Computed values

1. TiBe13 in Fm-3c: r2SCAN+rVV10 atomic volume 8.6 Å³ per atom
2. Zr5SnBi2 in C2/c, no. 15: PBE atomic volume 23.6 Å³ per atom
3. Ac2NiTcO6 in P4/mmm, no. 123: r2SCAN+U atomic volume 12.8 Å³ per atom
4. CaTiN2 in P4/nmm, no. 129: r2SCAN atomic volume 13.4 Å³ per atom; vs measured: CaTiN2 (Pmmn): volume = 13.41 Å³/atom (293 K, diffraction)